Q: What does MN15-L give for cubic Ag₃VTe₄ in P4̄3m (+2% biaxial strain in the (110) plane, other dimensions held)?
A: The calculated band gap is 0.65 eV.

Task: estimate the r2SCAN meta-GGA result for rhombohedral AuSn₂Sb in R3̄m (+1% biaxial strain in the (0001) plane).
Answer: calculated band gap 0.00 eV

Q: What does DD-PBE0+SOC give for tetragonal BeMgSi₂P₄ in I4̄?
A: The calculated band gap is 1.92 eV.

Q: What does r2SCAN+D3(BJ) give for orthorhombic In₄S₄TeSe in Imm2?
A: The calculated band gap is 1.94 eV.

Q: What does TASK give for rhombohedral Mg₃CdSe₂Te₂ in R3m?
A: The calculated band gap is 2.65 eV.

Task: estimate the HSE06 hybrid DFT result for rhombohedral SnZrF₆ in R3̄.
Answer: calculated band gap 5.56 eV

Task: estimate the HSEsol result for tetragonal Ni₄BP in P4/mmm.
Answer: calculated band gap 0.00 eV

Measurements on MgSe (zinc blende, F-43m) find a band gap of 4.05 eV (300 K).
Task: estimate the MS-PBEl result for rhombohedral magnesium selenide in R3m.
Answer: calculated band gap 3.46 eV

Q: What does HSE12s give for orthorhombic Hf₂AuNi in Amm2?
A: The calculated band gap is 0.00 eV.

Q: What does B3LYP give for monoclinic PbCd₃Se₂S₂ in C2 (+3% shear strain between [001] and [010])?
A: The calculated band gap is 2.60 eV.

Q: What does B3LYP give for tetragonal In₃AlSb₄ in I4̄2m?
A: The calculated band gap is 1.07 eV.

Q: What does DD-r2SCANH give for orthorhombic aluminum niobate in Cmmm (+2% biaxial strain in the (100) plane)?
A: The calculated band gap is 3.76 eV.

Task: estimate the WC result for CeSeH in P63/mmc.
Answer: calculated band gap 0.00 eV

Task: estimate the GW (G0W0@HSE06) result for cubic Ba₄Te₃Se in Pm3̄m.
Answer: calculated band gap 3.04 eV

Experimentally, unstrained SnCl2 (Pnma) has a band gap of 3.9 eV (300 K, diffuse reflectance).
Q: What does DD-RSH-CAM give for monoclinic stannous chloride in C2/m (-1.2% biaxial strain in the (100) plane)?
A: The calculated band gap is 3.42 eV.

Task: estimate the HSE06 hybrid DFT result for AlSc2Ga2N5 in R-3m.
Answer: calculated band gap 1.92 eV

Task: estimate the r2SCAN+D3(BJ)-ATM result for orthorhombic BaCaPt₂O₆ in Amm2.
Answer: calculated band gap 1.34 eV

Task: estimate the GW (G0W0@PBE) result for GeSi9 in Imm2.
Answer: calculated band gap 0.95 eV

Q: What does HSE06 hybrid DFT give for tetragonal Ti₂Si₂TeSe in P4mm (on the lattice of Zr2Si2TeSe)?
A: The calculated band gap is 0.00 eV.

When Ba2YTaO6 (Fm-3m) is measured, the band gap is 4.6 eV (powder, diffuse reflectance).
Task: estimate the DD-RSH-CAM result for monoclinic barium yttrium tantalate in C2/m.
Answer: calculated band gap 6.31 eV

Q: What does r2SCAN meta-GGA give for rhombohedral Al₅PBi₂Sb₂ in R3m (+0.8% biaxial strain in the (0001) plane)?
A: The calculated band gap is 0.16 eV.

Task: estimate the HSE06 hybrid DFT result for trigonal Zr₃MoIn₂C₂ in P3m1.
Answer: calculated band gap 0.00 eV

Q: What does HSE03 give for monoclinic BaAgAuF₆ in C2 (remark: doubtful: this method may have relaxed the cell to another structure than the given one)?
A: The calculated band gap is 2.35 eV.

Task: estimate the DFT (PBEsol) result for rhombohedral ZnPbF₆ in R3̄ (+3% uniaxial strain along [1-100]).
Answer: calculated band gap 1.91 eV

Task: estimate the HSE06 hybrid DFT result for TiNbAlC in P-6m2.
Answer: calculated band gap 0.00 eV

Q: What does HISS give for tetragonal Ag₂CuAsTe₄ in I4̄ (+2% biaxial strain in the (110) plane, other dimensions held) (remark: doubtful)?
A: The calculated band gap is 0.56 eV.

Task: estimate the HSE06 hybrid DFT result for cubic WAl in Fd3̄m.
Answer: calculated band gap 0.00 eV

Task: estimate the HSE12s result for trigonal GaSb₃As₄ in P3̄m1 (on the lattice of GaAl3As4).
Answer: calculated band gap 0.00 eV

Experimentally, SrTiO3 (cubic perovskite, Pm-3m) has a band gap of 3.2 eV.
Task: estimate the LC-ωPBE result for monoclinic strontium titanate in P2₁/m.
Answer: calculated band gap 11.17 eV

Q: What does HSE12s+SOC give for orthorhombic InAuSb₂ in Pmm2?
A: The calculated band gap is 0.00 eV.

Task: estimate the HSE06 hybrid DFT result for rhombohedral Hg₂Zn₃Se₂Te₃ in R3m.
Answer: calculated band gap 0.29 eV

Q: What does HSE06 hybrid DFT give for monoclinic RhCuTe₄ in P2/m (-0.8% uniaxial strain along [100])?
A: The calculated band gap is 0.00 eV.